Calculated properties

crystal & space group & system & theory & remark & result & experimental value \\
\hline
LaSm2SbO7 & Cmcm & - & r2SCAN & - & theoretical density 7.03 g/cc & - \\
HfTiO4 (hafnium titanium oxide) & C2/c & - & r2SCAN & - & theoretical band gap Eg 3.44 eV & HfTiO4 (orthorhombic, Pbcn): optical gap 3.42 eV (nanostructure, nanocrystalline sputtered film, allowed indirect transition, optical transmission) \\
BiAs (bismuth arsenide) & R32 & treated as non-magnetic & r2SCAN+rVV10 & - & formation energy 0.05 eV atom⁻¹ & - \\
Rh2Ge3Te3 & R-3 & (10-11) facet & r2SCAN+rVV10 & - & γ_surf 0.95 J m⁻² & - \\
LuNiGe & Pnma & (210) surface, no spin & r2SCAN & - & γ_surf 1.60 J m⁻² & - \\
Sc4Se4S & I4/m & - & r2SCAN & - & total magnetic moment per atom 0.00 μB per atom & - \\
VRu2Ir & Cmcm & - & r2SCAN & - & theoretical density 13.63 g/cc; formation energy with respect to competing phases 13 meV per atom; cohesive energy (E_coh) 6.40 eV atom⁻¹; Fermi-level density of states 0.86 per eV per atom & - \\
anatase HfO2 & - & - & r2SCAN & - & theoretical density 8.32 g/cc; cohesive energy (E_coh) 7.78 eV atom⁻¹ & HfO2 (phase not stated): density 10.108 g/cm³ (X-ray diffraction), cohesive energy 7.815 eV per atom (heats of formation) \\
Sr2SF2 & P-3m1 & - & r2SCAN+rVV10 & - & atomic volume 20.4 Å³ per atom & - \\
Hf2ZrO & Cc & (30-1) surface & r2SCAN & - & γ_surf 2.08 J m⁻² & - \\
VNi5 intermetallic & P2/m & - & r2SCAN & - & theoretical density 8.81 g/cc; formation energy with respect to competing phases 103 meV per atom; cohesive energy (E_coh) 4.70 eV atom⁻¹; Fermi-level density of states 1.29 per eV per atom & - \\
LiZr6Zn7 intermetallic & R-3 & - & r2SCAN & - & G 43 GPa; E 111 GPa & - \\
ZnAlON & R32 & - & r2SCAN & - & bulk modulus B0 142 GPa & - \\
Al4Sb2Te3 & Imm2 & (110) facet & r2SCAN+rVV10 & - & γ_surf 0.57 J m⁻² & - \\
Li2IrO3 (lithium iridium oxide) & P-1 & - & HSE06 & - & theoretical Eg^dir 1.61 eV; theoretical band gap in the presence of spin-orbit coupling 1.52 eV & Li2IrO3 (C2/m): band gap 0.34 eV (optical conductivity onset) \\
Nb2O5 & Pnma & - & r2SCAN & - & theoretical band gap Eg 3.32 eV & Nb2O5 (amorphous): band gap 3.4 eV \\
Ti2InO (titanium indium oxide) & P63/mmc & - & r2SCAN+rVV10 & - & formation energy -1.48 eV atom⁻¹ & - \\
CdIn2GeN4 & I-42m & (001) facet & r2SCAN & may be polar & γ_surf 1.70 J m⁻² & - \\
MnFe5Si4 (manganese iron silicide) & R-3m & (11-20) facet & r2SCAN & - & E_vac − EF 4.74 eV & - \\
Sb2P2TeO8(PO4)2(P2O7) & R-3 & (0001) facet & band alignment in G0W0 (on r2SCAN's bands) & - & IP (G0W0) 11.78 eV; depth of the G0W0 conduction band minimum below the vacuum level at the most stable surface 7.52 eV & - \\
Ni7Cu4Zn intermetallic & P63 & (0001) facet & r2SCAN & - & γ_surf 1.56 J m⁻² & - \\
Ca6Sc2O9 (calcium scandium oxide) & P-31m & - & r2SCAN & - & formation energy -3.33 eV atom⁻¹ & - \\
AgMgIn2V3O12 & C2/c & - & PBEsol & - & atomic volume 13.5 Å³ per atom & - \\
Ga(OH)2F & P212121 & - & vdW-DF3-opt2 & - & theoretical density 4.15 g/cc; formation energy with respect to competing phases -11 meV per atom & - \\
SnGeSe2 & R3m & - & HSE06 & - & theoretical band gap Eg 0.44 eV & - \\
NaTaN2 (sodium tantalum nitride) & P41212 & - & r2SCAN & - & formation energy -1.11 eV atom⁻¹ & - \\
Y5TaN6 & P63/mmc & - & r2SCAN & - & theoretical band gap Eg 0.00 eV & - \\
BaIr2O6 (barium iridium oxide) & R3 & - & r2SCAN & - & bulk modulus B0 89 GPa & - \\
ScGe6Te2 & R-3m & - & r2SCAN & - & atomic volume 26.0 Å³ per atom & - \\
Ni48Ag13Ge18 (nickel silver germanide) & P-3 & - & r2SCAN & - & theoretical density 9.45 g/cc; formation energy with respect to competing phases 52 meV per atom; cohesive energy (E_coh) 4.34 eV atom⁻¹; Fermi-level density of states 0.50 per eV per atom & - \\
As2S9 & R32 & - & G0W0 from r2SCAN (with r2SCAN's spin-orbit coupling added) & - & theoretical G0W0+SOC direct band gap 3.98 eV; theoretical difference between the direct and fundamental band gaps (G0W0+SOC) 0.02 eV & - \\
CdBeF4 (cadmium beryllium fluoride) & I41/amd & - & HSE06 & - & theoretical Eg^dir 7.39 eV; theoretical band gap in the presence of spin-orbit coupling 7.35 eV & - \\